Simulation summary

PET-OMAD-S+D3(BJ) (machine-learned potential) gives InAlGa2Sb4 (I-4) a bulk modulus of 51 GPa. PBEsol predicts that Zr2Pt2GaSb (I-42d) has a theoretical direct gap E_g,dir of 1.090 eV. LDA predicts that ZrRuS (F-43m) has a density of electronic states g(E) within roughly 0.2 eV on either side of the Fermi level of 0.128 states/eV per atom. PET-OMat-S (machine-learned potential) predicts that RbLi2Sb (R3m) (remark: without LO-TO splitting) has a maximum zone-center phonon frequency (no LO-TO splitting) of 376 cm^-1. PBEsol+D3(BJ) predicts that AgF (P63/mmc) (remark: doubtful: it relaxed to a cell whose proportions differ from the given one's by over 8%; without LO-TO splitting) has a maximum zone-center phonon frequency (no LO-TO splitting) of 349 cm^-1. rVV10 gives Zr2TiSe4S2 (C2/m) an enthalpy of formation of -1.35 eV atom⁻¹. SevenNet-l3i5 (machine-learned potential) predicts that Pt2Cu3Al3 (P-62m) has an enthalpy of formation of -0.55 eV atom⁻¹. SevenNet-l3i5+D3(BJ) (machine-learned potential) predicts that BaCaLaNbO6 (Cm) has an enthalpy of formation of -3.04 eV atom⁻¹. Measurements on Ge3Si7 (alloy, Fd-3m) find a highest zone-centre phonon of 499 cm⁻¹ (film, Raman). HSE06 gives Ge3Si7 (R3m) (+1.5% biaxial strain in the (0001) plane, other dimensions held) (remark: without LO-TO splitting) a maximum zone-center phonon frequency (no LO-TO splitting) of 500 cm^-1. PET-OMAD-S (machine-learned potential) gives NaBiSTe (R3m) an enthalpy of formation of -0.63 eV atom⁻¹. PBEsol predicts that ZrTi3B4 (Pmm2) has a density of electronic states g(E) within roughly 0.2 eV on either side of the Fermi level of 0.689 states/eV per atom, a G_Hill of 167.5 GPa, a Young's modulus E in the Hill approximation of 393.4 GPa, a Poisson's ratio (Voigt–Reuss–Hill average) of 0.174, a speed of sound (longitudinal, polycrystalline) of 9.048 km/s and a shear sound speed (polycrystalline) of 5.683 km/s. PET-OMat-S (machine-learned potential) gives Cs2MnI5Br (I4mm) a G_Hill of 4.02 GPa, a Young's modulus E in the Hill approximation of 10.16 GPa, an elastic stiffness c11 of 13.25 GPa, an elastic stiffness c12 of 3.19 GPa, an elastic stiffness c13 of 5.08 GPa and an elastic stiffness c33 of 10.88 GPa.